DFT results

HSE06 run on szomolnokite (FeSO4·H2O) (space group C2/c) finished: elastic tensor component C33 = 65.2 GPa, elastic tensor component C44 = 24.5 GPa, elastic tensor component C66 = 31.5 GPa
optB86b-vdW run on EuF2 (space group Fm-3m) finished: elastic tensor component C33 = 116 GPa, elastic tensor component C44 = 29.0 GPa, elastic tensor component C66 = 29.0 GPa [experiment: C44 31.7 GPa (fluorite, single crystal, 77 K, ultrasonic)]
HSE06 run on perovskite ZnKF₃ finished: elastic tensor component C33 = 131 GPa, elastic tensor component C44 = 35.9 GPa, elastic tensor component C66 = 35.9 GPa [experiment: C44 38.1 GPa]
HSEsol run on zinc-blende ZnS (space group F-43m) finished: elastic tensor component C33 = 111 GPa, elastic tensor component C44 = 49.7 GPa, elastic tensor component C66 = 49.7 GPa [experiment: C44 43.6 GPa (sphalerite, single crystal, 298 K)]
revPBE run on AlB2-type MgB₂ (space group P6/mmm) finished: elastic tensor component C33 = 257 GPa, elastic tensor component C44 = 68.0 GPa, elastic tensor component C66 = 178 GPa
vdW-DF3-opt2 run on gamma-AlTi finished: elastic tensor component C33 = 174 GPa, elastic tensor component C44 = 115 GPa, elastic tensor component C66 = 40.8 GPa
r²SCAN0 run on LiCaAlF6 (space group P-31c) finished: elastic tensor component C33 = 117 GPa, elastic tensor component C44 = 55.9 GPa, elastic tensor component C66 = 40.7 GPa
AM05 run on Cu6Sn5 (space group C2/c) finished: elastic tensor component C33 = 154 GPa, elastic tensor component C44 = 38.9 GPa, elastic tensor component C66 = 45.1 GPa
PBE+D3 run on CsCl-type CsI (space group Pm3̄m) finished: elastic tensor component C33 = 24.0 GPa, elastic tensor component C44 = 6.8 GPa, elastic tensor component C66 = 6.8 GPa [experiment: C44 6.29 GPa (CsCl type, single crystal, 298 K, adiabatic)]
rev-vdW-DF2 run on CeCu2Si2 (space group I4/mmm) finished: elastic tensor component C33 = 192 GPa, elastic tensor component C44 = 91.5 GPa, elastic tensor component C66 = 68.0 GPa
vdW-DF3-opt2 run on MnCuO₂ (space group C2/m) finished: elastic tensor component C33 = 376 GPa, elastic tensor component C44 = 29.2 GPa, elastic tensor component C66 = 39.8 GPa
OFR2 run on rutile MnF2 (space group P42/mnm) finished: elastic tensor component C33 = 162 GPa, elastic tensor component C44 = 25.4 GPa, elastic tensor component C66 = 69.2 GPa [experiment: C33 165.3 GPa (295 K, average of earlier room-temperature measurements), C44 32.01 GPa (single crystal, 200 K, ultrasonic velocity), C66 69.7 GPa (295 K, average of earlier room-temperature measurements)]